Computed values

We ran r²SCAN on ordered Sn2Ge0.5Si0.5O4 in P3m1 and found that its volume is 16.2 Å³ per atom.

When ZnSnSSe in Amm2 (at 6 GPa) is calculated with GGA-PBEsol, the volume is 19.2 Å³ per atom.

We ran GGA-PBEsol on Co3Fe in Pm-3m and found that its volume is 10.6 Å³ per atom.

We ran MACE-MPA-0 (machine-learned potential) on Nb and found that its volume is 18.2 Å³ per atom. Experiment gives Nb (Im-3m) a volume of 18.56 Å³/atom (diffraction).

When SiO2 in P6_322 (at 8 GPa) is calculated with GGA-PBE, the volume is 13.8 Å³ per atom. In experiments on SiO2 (P3221) at ambient pressure, the volume is 12.56 Å³/atom (298 K, diffraction).

We ran MACE-MPA-0 (machine-learned potential) on ordered HgSe0.5Te0.5 in P3m1 and found that its volume is 34.1 Å³ per atom.

When ordered Hg0.2Cd0.4Zn0.4S in R3m (+1% biaxial strain in the (0001) plane) is calculated with GGA-PBE, the volume is 24.1 Å³ per atom.

When cubic MoC in Fm-3m is calculated with r²SCAN, the volume is 10.4 Å³ per atom.

When Li2AuIn in F-43m (at 5 GPa) is calculated with GGA-PBE, the volume is 16.3 Å³ per atom. In experiments on Li2AuIn (F-43m) at ambient pressure, the volume is 16.90 Å³/atom (diffraction).

When Ag is calculated with r²SCAN, the volume is 17.3 Å³ per atom. Measurements on it find a volume of 17.05 Å³/atom (293 K, diffraction).

We ran PET-OMat-S (machine-learned potential) on ZnMn2O4 in I4_1/amd (remark: not the ground state) and found that its volume is 11.3 Å³ per atom. In the lab, it shows a volume of 10.80 Å³/atom (diffraction).

When ordered Hf0.25Ti0.75N in Pm-3m is calculated with WC, the volume is 10.0 Å³ per atom.